crystal; space group; system; functional; theoretical energy band gap [eV]; observed
ZnSe; P6222; -; PBE0@PBE; 2.3; "ZnSe (phase not stated): band gap = 2.7 eV (300 K, direct; zincblende and wurtzite not distinguished)"
ordered Sc0.5Al0.5N; P4/mmm; on the lattice of ScGaN2; SCAN; 1.2; -
6H-zinc(II) sulfide; -; started as P63mc (form 1); DFT-r2SCAN; 2.7; band gap = 3.84 eV (6H)
Sc2Zn3Sb4; P-43m; at 1 GPa; DFT-PBEsol; 0.5; -
CdSnO2; P4mm; -; HSE06@PBE; 1.1; -
alumotantite (aluminium tantalate); -; -1% biaxial strain in the (001) plane; DFT-HSE06; 4.9; -
In3Na5O4; Pmm2; -; DFT-PBEsol; 0.0; -
Y2BiSbO7; Imma; +3.6% shear strain between [001] and [010]; DFT-PBE; 2.7; -
KYAl8; C2/m; -; DFT-PBEsol; 0.0; -
orthorhombic iron tetraboride; -; +3% biaxial strain in the (010) plane, other dimensions held; DFT-PBE; 0.0; unstrained FeB4 (Pnnm): band gap = 0 eV (a metal, no gap)
GaSbP2; P-4m2; at 1.5 GPa; PBEsol+D3; 0.0; -
Pb2HfZrO6; I4/m; -; HSE06@PBE; 3.2; -
In3AlAs4; Pmm2; on the lattice of In3AlP4; DFT-PBE; 0.6; -
BaPb3Al2Nb2O12; I4mm; -; DFT-HSE06; 2.1; -
Bi2Sb2S3Se3; R3m; at 1 GPa; PBE+D3(BJ); 0.2; -
cubic cesium tin tribromide; Pm-3m; -; DFT-HSE06; 0.9; -
zinc-blende GaP; F-43m; -; GW (G₀W₀@PBE); 2.2; band gap = 2.34 eV (zinc blende, 10 K)
wurtzite AlAs; P63mc; +3% biaxial strain in the (0001) plane, other dimensions held; PBE0@PBE; 2.6; unstrained AlAs (F-43m): band gap = 2.16 eV
ordered ZnS0.5Se0.5; P-4m2; +2.4% biaxial strain in the (110) plane; GW (G₀W₀@PBEsol); 2.2; -
ordered AlP0.5As0.5; P3m1; +1.2% shear strain between [1-100] and [0001]; DFT-PBEsol; 1.6; -
RbMoRuAs2; I-4m2; +0.8% uniaxial strain along [110]; DFT-PBE; 0.0; -
LaLi2In; Fm-3m; -; RPBE+D3; 0.0; -
SnZr2Te6; P-3m1; -; rev-vdW-DF2; 0.0; -
ordered Al0.5Ga0.5F3; R-3; +0.75% biaxial strain in the (0001) plane; DFT-PBE; 5.7; -
VZn3; Pm-3m; -; PBE+SOC; 0.0; -
tungsten disulphide; -; 2D slab; DFT-r2SCAN; 1.9; -
monoclinic zirconium oxide; P2_1/c; +2.25% biaxial strain in the (001) plane; DFT-r2SCAN; 4.0; unstrained ZrO2 (P21/c): band gap = 5.5 eV
ordered In0.5Al0.5P; P-4m2; +1.6% biaxial strain in the (001) plane, other dimensions held; DFT-PBE; 1.4; In0.5Al0.5P (zincblende random alloy, F-43m): smallest direct gap = 2.6 eV (film, low-temperature optical absorption)
GST124; -; 2D slab, +2% biaxial strain in its plane; DFT-HSE06; 0.3; -
WTiRu2O8; P2/m; -0.75% uniaxial strain along [001]; DFT-r2SCAN; 0.0; -
Cr3AlB4; Pmmm; -; DFT-PBE; 0.0; -
ZnCd3Te4; P-43m; -3.6% uniaxial strain along [110], other dimensions held; r2SCAN+D3(BJ); 1.5; -